crystal, symmetry, case, theory, result, expt.
thorium cobalt silicide (ThCoSi), I4_1md, "wavelength: 633, thickness: 10", PBEsol, least plasma energy over polarisations 1.52 eV; ratio of the second-greatest to the greatest of the three principal plasma energies 1; reflectance at 633 nm 58 %; plasmonic quality −ε1/ε2 at 633 nm 0.17; lightness L* 78; redness a* 2, -
BiBrF2, P2_1/m, -, r²SCAN+rVV10, net moment 0.0 μB/atom, -
KB3O5, Cm, -, r²SCAN+rVV10, net moment 0.0 μB/atom, -
FeOCl-type TiNBr, -, -, r²SCAN+D4, density 4.25 g/cm³, -
Rh-Ir-Pt-Cu compound Rh2IrPt4Cu2, I4mm, -, PBEsol, energy of formation -0.1 eV/atom, -
LuPdPb, P-62m, -, "r²SCAN, for the best-conducting or the mean polarisation", energy of the lowest plasmon for the best-conducting or the mean polarisation 13.48 eV, -
CsSb2I5Cl2, Fmm2, -, r²SCAN+rVV10, "electrons' least distance to the next band, among the states near their edge 0.04 eV; holes' least distance to the next band, among the states near their edge 0.06 eV; mean mass of the heavier carrier 0.27 mₑ", -
rubidium silver tantalum sulfide (RbAg2TaS4), I-42m, -, r²SCAN+rVV10, theoretical band gap 1.0 eV, -
LiBiSe2, I41/amd, -, r²SCAN+rVV10, net moment 0.0 μB/atom, -
sodium lithium barium arsenide (NaLi3Ba2As3), P-62m, -, r²SCAN+rVV10, width of the clear window above the lowest plasmon 0.35 eV; width of the hyperbolic range of photon energy 0.50 eV; chroma C* 8; lightness L* 60; redness a* -1; yellowness b* -8, -
Sc-Ir-Al compound ScIr2Al, Fm-3m, -, r²SCAN, energy of formation -1.1 eV/atom, -
Li2IrC, P6/mmm, -, r²SCAN+rVV10, density 7.41 g/cm³; cohesive energy 4.47 eV/atom; states at Fermi level 0.541 per eV per atom, -
Li2BaAu, P-3m1, -, r²SCAN, volume 28 Å³/atom, -
Rb-Pt-Sn compound Rb2Pt2Sn, P-3m1, -, r²SCAN, net moment 0.0 μB/atom, -
barium platinum iodide (Ba2PtI2), R-3m, -, r²SCAN+rVV10, density 5.72 g/cm³; cohesive energy 4.12 eV/atom, -
sodium tantalum oxide (NaTaO3), R3c, -, "r²SCAN, for one domain at 0 K", size of the longitudinal piezoelectric coefficient d along c 25.1 pC/N, -
(NO2)H3F4, Cm, -, rev-vdW-DF2, net moment 0.0 μB/atom, -
Sr-Pd-Be compound SrPd3Be2, P6/mmm, -, r²SCAN, energy of formation -0.6 eV/atom, -
GeSiAs2Se2, Pnna, -, HSE06, theoretical least direct gap 2.40 eV, -
Yb-Cu-Al compound YbCuAl, P-62m, -, r²SCAN, density 7.81 g/cm³; energy above competing phases 0 meV/atom; cohesive energy 3.56 eV/atom; states at Fermi level 0.98 per eV per atom, -
cesium silver germanide (Cs3AgGe4), P-4m2, -, r²SCAN, net moment 0.0 μB/atom, -
wurtzite BeO, P63mc, -, HSE06, theoretical least direct gap 9.58 eV, band gap = 10.6 eV
Mo2PoO8, P-3m1, -, r²SCAN+D4, net moment 0.0 μB/atom, -
SrSiO2(OH)2, Fdd2, -, DD-r²SCANH with spin-orbit coupling, theoretical band gap 9.1 eV, -
thallium lead molybdenum oxide (Tl2PbMo2O8), R-3m, -, HSE06, theoretical band gap 4.3 eV, -
AgBiP2S6, P2_1, -, r²SCAN, "electronic permittivity 7.45; lowest optical vibration at Γ 32 cm⁻¹; highest vibration at Γ, with the longitudinal shift 632 cm⁻¹", -
YThPb6, Fm-3m, -, r²SCAN, net moment 0.0 μB/atom, -
CrSeS, C2/m, -, r²SCAN+rVV10, volume 19 Å³/atom, -
demicheleite-(Br) (BiSBr), -, -, r²SCAN+rVV10, "hole mass in the heaviest direction 2.38 mₑ; holes' distance to the next band at their edge 0.33 eV; electrons' least distance to the next band, among the states near their edge 0.00 eV; holes' least distance to the next band, among the states near their edge 0.00 eV; mean mass of the heavier carrier 1.54 mₑ", -
cadmium antimonide (Cd7Sb2), R-3m, -, r²SCAN+rVV10, density 7.71 g/cm³; energy above competing phases 158 meV/atom; cohesive energy 1.53 eV/atom; states at Fermi level 0.47 per eV per atom, -
YbNiIn4, Cmcm, -, r²SCAN, volume 22 Å³/atom, volume = 22.15 Å³/atom (diffraction)
Hg3GeF6, R-3, -, rev-vdW-DF2, volume 17 Å³/atom, -